Formula, Space group, Case, observed, Theory, Remark, Atomic volume [Å3/atom]
Pd1 Se4 Te1, "P2/m, #10", -, -, PET-OMAD-S (machine-learned potential), -, 22
Ge1 S4 Sc2, "R-3m, #166", -, -, LDA, -, 21
Mg1 Rh1 Zn1, "Imma, #74", -, -, PBEsol, -, 15
LaZn2GaGe, Imm2, -, -, LDA, -, 19
Zr2WSi2, P4/mbm, -, -, PET-OMat-S (machine-learned potential), -, 17
cuprite (Cu2O), -, -, volume 12.97 Å³/atom (diffraction), HSE06, -, 13
zinc-blende CdS, "F-43m, #216", +3% equibiaxial strain in (111), unstrained CdS (F-43m): volume 24.81 Å³/atom (diffraction), PET-MAD-S 1.6 (machine-learned potential), -, 26
C1 Si7, "I-42m, #121", P = 5 GPa, -, r2SCAN, -, 16
K1 Te2 Y1, "P-3m1, #164", -, -, SG4, -, 35
Se, P3121, -, volume 26.10 Å³/atom (diffraction), LDA, -, 23
Ir1 Ru1 Sc2, "P4/mmm, #123", -, -, PBEsol, -, 16
Bi1 K1 O6 Sc2, "R3, #146", P = 8 GPa, -, HSE06, -, 13
Al2 As1 Bi3 Ga1 In1, "Pm, #6", -, -, PET-MAD-S 1.6 (machine-learned potential), -, 31
Pd1 Pt5, "P2/m, #10", -, -, PET-OMat-S (machine-learned potential), -, 16
Ba2 F5, "Ibam, #72", -, -, SOGGA, -, 16
C8 Cs1, "P6/mmm, #191", -, -, r2SCAN, -, 14
BaRuAs, P4/nmm, +1% biaxial strain in the (001) plane, -, WC, doubtful: it relaxed to a cell whose proportions differ from the given one's by over 8%, 26
ordered Mn2FeSi1.5Ge1.5, "Imm2, #44", -, -, HSE06, doubtful, 16
P2 Si1 Ta1, "Amm2, #38", -, -, PBEsol, -, 15
Sr2PdO4, Cmmm, -, -, PBEsol, -, 17
I1 Se1 Y1, "Pmmn, #59", -2% equibiaxial strain in (001), -, LDA, -, 32
B3 In1 P3 Sb1, "P3m1, #156", -, -, r2SCAN, -, 16
ScSb3Se4Te2, Pm, -, -, vdW-DF-cx, -, 28
Be1 Hg4 S4 Se1, "R3m, #160", -, -, r2SCAN, -, 24